Computed values

With HSE06 hybrid DFT, we obtain for cubic boron phosphide (space group F-43m) a calculated E<sub>gap</sub> of 1.96 eV. Experimentally, it has a band gap of 2.0 eV (300 K). Calculations on BeO (space group P63mc) with HSE06 hybrid DFT yield a calculated E<sub>gap</sub> of 9.60 eV. Experimentally, BeO (wurtzite, P63mc) has a band gap of 10.6 eV. With dielectric-dependent hybrid r2SCAN, we obtain for cubic calcium fluoride (space group Fm-3m) a calculated E<sub>gap</sub> of 12.80 eV. In experiments on it, the band gap is 12.0 eV (fluorite). With HSE06 hybrid DFT, we obtain for cubic potassium chloride (space group Fm-3m) a calculated E<sub>gap</sub> of 6.59 eV. Experiment gives it a band gap of 8.7 eV. With HSE06 hybrid DFT, we obtain for cubic silicon (space group Fd-3m) a calculated E<sub>gap</sub> of 1.13 eV. Experimentally, Si (α) has a band gap of 1.1 eV. With HSE06 hybrid DFT, we obtain for hexagonal boron nitride (space group P6<sub>3</sub>/mmc) a calculated E<sub>gap</sub> of 5.51 eV. Measurements on BN (hexagonal, P63/mmc) find a band gap of 6.4 eV (approximate).